Simulation summary

monoclinic CdZn3SO3 in Pm, #6 was studied in SevenNet-l3i5 (machine-learned potential), where its VRH shear modulus G equals 26.47 GPa, its Young's modulus (Voigt–Reuss–Hill average) equals 71.48 GPa, its maximum phonon frequency at Γ (simulation cell) equals 505.2 1/cm and its mixing energy relative to CdZn3O4 and CdZn3S4 in the Amm2 structure equals 40.95 meV atom⁻¹.

Experimentally, LiTaO3 (R3c) has a shear modulus of 92.02 GPa (trigonal, 298 K, Hill average of measured adiabatic single-crystal elastic constants), a Young's modulus of 200 GPa (approximate value), a C11 of 233 GPa (296 K, ultrasonic velocities), a C12 of 47 GPa (trigonal, single crystal, constant electric field), a C13 of 80 GPa (trigonal, single crystal, constant electric field) and a C33 of 278.1 GPa (single crystal, 298 K, constant electric field). ferroelectric LiTaO3 was studied in PBE, where its VRH shear modulus G equals 82.08 GPa, its Young's modulus (Voigt–Reuss–Hill average) equals 200.7 GPa, its c11 equals 218.6 GPa, its c12 equals 50.12 GPa, its c13 equals 74.70 GPa and its c33 equals 256.3 GPa.

cubic ordered GaSb0.25P0.75 in P-43m, #215 was studied in PET-MAD-S 1.6 (machine-learned potential), where its VRH shear modulus G equals 43.49 GPa, its Young's modulus (Voigt–Reuss–Hill average) equals 107.8 GPa, its mixing energy relative to GaSb and GaP in the F-43m structure equals 66.12 meV atom⁻¹, its VRH Poisson's ratio equals 0.239, its empirical-model Hv equals 6.567 GPa and its longitudinal acoustic velocity (polycrystalline average) equals 5.248 km/s.

monoclinic InGa3Al2As2Sb4 in Cm, #8 was studied in MACE-MPA-0 (machine-learned potential), where its VRH shear modulus G equals 26.08 GPa, its Young's modulus (Voigt–Reuss–Hill average) equals 66.95 GPa, its maximum phonon frequency at Γ (simulation cell) equals 315.6 1/cm, its mixing energy relative to Ga2AlAsSb2 and In2AlAsSb2 in the Cm structure equals 1.224 meV atom⁻¹, its VRH Poisson's ratio equals 0.283 and its empirical-model Hv equals 3.939 GPa.

rhombohedral RbLaCl4 in R-3m, #166 was studied in PET-OMAD-S (machine-learned potential), where its VRH shear modulus G equals 18.55 GPa, its Young's modulus (Voigt–Reuss–Hill average) equals 48.22 GPa, its c11 equals 82.93 GPa, its c12 equals 47.03 GPa, its c13 equals 27.03 GPa and its c33 equals 37.47 GPa.

CuAu-ordered GaAs0.5P0.5 was studied in r²SCAN, where its VRH shear modulus G equals 51.38 GPa, its Young's modulus (Voigt–Reuss–Hill average) equals 127.5 GPa, its mixing energy relative to GaAs and GaP in the F-43m structure equals 7.192 meV atom⁻¹, its VRH Poisson's ratio equals 0.241, its longitudinal acoustic velocity (polycrystalline average) equals 5.660 km/s and its polycrystalline shear wave velocity equals 3.307 km/s.

tetragonal YCd4SbS2O2 in P4/mmm, #123 was studied in MACE-MPA-0 (machine-learned potential), where its VRH shear modulus G equals 19.35 GPa, its Young's modulus (Voigt–Reuss–Hill average) equals 52.27 GPa, its c11 equals 93.90 GPa, its c12 equals 44.91 GPa, its c13 equals 31.31 GPa and its c33 equals 123.8 GPa.

Within MACE-MPA-0 (machine-learned potential), InScO3 in R3c is found to have a VRH shear modulus G of 71.39 GPa, a Young's modulus (Voigt–Reuss–Hill average) of 186.7 GPa, a c11 of 274.4 GPa, a c12 of 134.2 GPa, a c13 of 103.9 GPa and a c33 of 234.2 GPa.

Within PBE, rhombohedral MgGeTiSnO6 in R3, #146 is found to have a VRH shear modulus G of 56.09 GPa, a Young's modulus (Voigt–Reuss–Hill average) of 142.2 GPa, a c11 of 231.9 GPa, a c12 of 99.74 GPa, a c13 of 44.38 GPa and a c33 of 133.8 GPa.

Within GFN1-xTB (tight binding), Al3InP4 in P-43m is found to have a VRH shear modulus G of 29.81 GPa, a Young's modulus (Voigt–Reuss–Hill average) of 78.24 GPa, a mixing energy relative to InP and AlP in the F-43m structure of -133.0 meV atom⁻¹, a VRH Poisson's ratio of 0.312, an empirical-model Hv of 4.502 GPa and a longitudinal acoustic velocity (polycrystalline average) of 6.103 km/s.

Experiment gives Cd0.2Hg0.8Te (alloy, F-43m) a Young's modulus of 48.1 GPa (single crystal, (111) face, Bridgman-grown). Within PBEsol+D3, tetragonal ordered Cd0.2Hg0.8Te in I-4m2, #119 (remark: doubtful) is found to have a VRH shear modulus G of 11.68 GPa, a Young's modulus (Voigt–Reuss–Hill average) of 32.48 GPa, a c11 of 68.52 GPa, a c12 of 34.45 GPa, a c13 of 45.31 GPa and a c33 of 58.05 GPa.

tetragonal Ni3Al5 in P4/mmm, #123 was studied in MACE-MPA-0 (machine-learned potential), where its VRH shear modulus G equals 44.44 GPa, its Young's modulus (Voigt–Reuss–Hill average) equals 119.5 GPa, its c11 equals 217.1 GPa, its c12 equals 73.94 GPa, its c13 equals 113.2 GPa and its c33 equals 134.5 GPa.

Within PET-MAD-S 1.6 (machine-learned potential), monoclinic In2Ga2As3Sb in Pm, #6 is found to have a VRH shear modulus G of 29.00 GPa, a Young's modulus (Voigt–Reuss–Hill average) of 73.79 GPa, a VRH Poisson's ratio of 0.272, an empirical-model Hv of 4.379 GPa, a longitudinal acoustic velocity (polycrystalline average) of 4.107 km/s and a polycrystalline shear wave velocity of 2.298 km/s.

rhombohedral AgCuAl2 in R3m, #160 was studied in SevenNet-0 (machine-learned potential), where its VRH shear modulus G equals 30.49 GPa, its Young's modulus (Voigt–Reuss–Hill average) equals 83.55 GPa, its c11 equals 136.2 GPa, its c12 equals 86.08 GPa, its c13 equals 86.01 GPa and its c33 equals 187.9 GPa.

Within MACE-MPA-0 (machine-learned potential), Al3InSb3As in R3m is found to have a VRH shear modulus G of 23.71 GPa, a Young's modulus (Voigt–Reuss–Hill average) of 61.62 GPa, a maximum phonon frequency at Γ (simulation cell) of 295.1 1/cm, a mixing energy relative to In4Sb3As and Al4Sb3As in the P-43m structure of 8.629 meV atom⁻¹, a VRH Poisson's ratio of 0.299 and an empirical-model Hv of 3.580 GPa.

Within PET-MAD-S 1.6+D3(BJ) (machine-learned potential), hexagonal WAsBr in P6_3mc, #186 is found to have a VRH shear modulus G of 22.29 GPa, a Young's modulus (Voigt–Reuss–Hill average) of 58.20 GPa, a c11 of 158.8 GPa, a c12 of 51.42 GPa, a c13 of 17.16 GPa and a c33 of 48.08 GPa.

monoclinic Sn2SiGe7C10 in C2, #5 was studied in MACE-MPA-0 (machine-learned potential), where its VRH shear modulus G equals 98.72 GPa, its Young's modulus (Voigt–Reuss–Hill average) equals 250.3 GPa, its maximum phonon frequency at Γ (simulation cell) equals 686.5 1/cm, its mixing energy relative to SnSi4C5 and SnGe4C5 in the I-4m2 structure equals 5.889 meV atom⁻¹, its VRH Poisson's ratio equals 0.268 and its empirical-model Hv equals 14.91 GPa.

Within PET-OMAD-S+D3(BJ) (machine-learned potential), monoclinic InGaAl4N6 in Cm, #8 is found to have a VRH shear modulus G of 91.46 GPa, a Young's modulus (Voigt–Reuss–Hill average) of 236.0 GPa, a maximum phonon frequency at Γ (simulation cell) of 803.6 1/cm and a mixing energy relative to GaAl2N3 and InAl2N3 in the Cmc21 structure of 9.490 meV atom⁻¹.

Cr3Fe4 in C2/m was studied in MEAM (force field), where its VRH shear modulus G equals 86.37 GPa and its Young's modulus (Voigt–Reuss–Hill average) equals 223.9 GPa.

Within MACE-MPA-0 (machine-learned potential), rhombohedral InGaNSb in R3m, #160 is found to have a VRH shear modulus G of 20.58 GPa, a Young's modulus (Voigt–Reuss–Hill average) of 54.89 GPa, a c11 of 79.56 GPa, a c12 of 39.20 GPa, a c13 of 39.68 GPa and a c33 of 103.0 GPa.

orthorhombic ordered Sn0.5Ge0.5O2 in Cmmm, #65 was studied in LDA, where its VRH shear modulus G equals 113.9 GPa and its Young's modulus (Voigt–Reuss–Hill average) equals 291.1 GPa.

Within PET-OMAD-S (machine-learned potential), monoclinic Ta2Nb4C3 in C2/m, #12 is found to have a VRH shear modulus G of 81.33 GPa and a Young's modulus (Voigt–Reuss–Hill average) of 215.1 GPa.

Ga3Al3As2P4 in Cm was studied in GFN1-xTB (tight binding), where its VRH shear modulus G equals 34.41 GPa, its Young's modulus (Voigt–Reuss–Hill average) equals 87.30 GPa, its maximum phonon frequency at Γ (simulation cell) equals 398.7 1/cm, its mixing energy relative to GaAlAs2 and GaAlP2 in the P1 structure equals -20.31 meV atom⁻¹, its VRH Poisson's ratio equals 0.269 and its empirical-model Hv equals 5.196 GPa.

Within PBEsol, Nb6O3SiC2 in C2 is found to have a VRH shear modulus G of 145.8 GPa, a Young's modulus (Voigt–Reuss–Hill average) of 366.4 GPa, a maximum phonon frequency at Γ (simulation cell) of 569.7 1/cm and a mixing energy relative to Nb2OC and Nb2OSi in the Imm2 structure of 133.7 meV atom⁻¹.